DFT results

AlMoReO8 (P3m1) | r²SCAN | atomic volume 14.8 Å³/atom
tungsten rhenium aluminum silicide (WRe2AlSi) (I4mm) | r²SCAN | atomic volume 14.2 Å³/atom
rubidium barium tantalum oxide (RbBa2TaO5) (I4/mcm) | r²SCAN | atomic volume 19.1 Å³/atom
cesium magnesium molybdenum oxide (Cs2Mg2Mo3O12) (P213) | r2SCAN+rVV10 | atomic volume 16.5 Å³/atom
Cr3GeC (Cmcm) | r²SCAN | atomic volume 11.8 Å³/atom
Mn-Co-Al compound MnCoAl4 (F222) | r²SCAN | atomic volume 12.8 Å³/atom
Rb2SnCl4 (Fmm2) | r2SCAN+rVV10 | atomic volume 35.1 Å³/atom
rocksalt ScSb (Fm-3m) | BEEF-vdW | atomic volume 25.9 Å³/atom; vs observed: volume = 25.14 Å³/atom (diffraction)
lanthanum rhodium antimonide (LaRhSb) (Pnma) | r²SCAN | atomic volume 23.5 Å³/atom
scandium palladium arsenide (ScPdAs) (P4/nmm) | r2SCAN+rVV10 | atomic volume 17.2 Å³/atom
Ca-Pd-In compound CaPd2In (Fm-3m) | GGA-PBE | atomic volume 19.6 Å³/atom
WN2 (P-6m2) | r²SCAN | atomic volume 9.5 Å³/atom; vs observed: WN2 (R-3m): volume = 13.18 Å³/atom (diffraction)
Mg2Ga (P-62c) | r²SCAN | atomic volume 19.7 Å³/atom; vs observed: volume = 20.15 Å³/atom (diffraction)
K-La-Pt compound KLaPt4 (F-43m) | r2SCAN+rVV10 | atomic volume 19.4 Å³/atom
NdLuO2Se (Pnnm) | r²SCAN | atomic volume 18.0 Å³/atom
YAl2Ge2 (P-3m1) | r²SCAN | atomic volume 20.7 Å³/atom; vs observed: volume = 20.52 Å³/atom (diffraction)
La-Mg-Ir compound LaMg2Ir3 (P6/mmm) | GGA-PBE | atomic volume 18.9 Å³/atom
CuMnO2 (C2/m) | r2SCAN+U | atomic volume 11.6 Å³/atom; vs observed: volume = 11.38 Å³/atom (diffraction)
radium copper nitride (RaCuN) (P42/mmc) | r2SCAN+rVV10 | atomic volume 20.5 Å³/atom
defect chalcopyrite ZnGa2Se4 | r2SCAN+rVV10 | atomic volume 23.7 Å³/atom
hafnium lead boride (Hf2Pb2B) (P-3m1) | r²SCAN | atomic volume 21.8 Å³/atom
Sm-Cd-Sn compound SmCdSn (P-62m) | r²SCAN | atomic volume 26.2 Å³/atom
Ta4SiTe4 (Ibam) | r²SCAN | atomic volume 28.1 Å³/atom; vs observed: Ta4SiTe4 (Pbam): volume = 25.67 Å³/atom (diffraction)
Tl2AlSe2Br (Cccm) | r2SCAN+rVV10 | atomic volume 28.8 Å³/atom